Calculations on hexagonal hafnia in P6422 (at 1 GPa) with HSE06@PBE (remark: doubtful: the cell's symmetry or starting geometry may have kept it from a lower structure) yield a theoretical band gap E_g of 6.0 eV. Measurements on HfO2 (P21/c) at ambient pressure find a band gap of 5.9 eV.
With PET-OMAD-S (machine-learned potential), we obtain for monoclinic IrPtSi2 in P21/m ((001) biaxial strain, ε_∥ = +1.5%, ε_⊥ = 0) an energy difference ΔE with respect to the unstrained lattice of 9.234 meV/atom and a mean in-plane stress (negative in compression) of 6.494 GPa.
With PBE+U, we obtain for tetragonal Sr2BiVO6 in I4mm an a-axis length of 5.713 angstrom and a c of 9.912 angstrom.
With DFT (PBE), we obtain for orthorhombic SnTiSi2O8 in Pmmm (with the lattice vectors of SnGeSi2O8) (remark: without LO-TO splitting) a top zone-centre optical mode of 904 cm-1.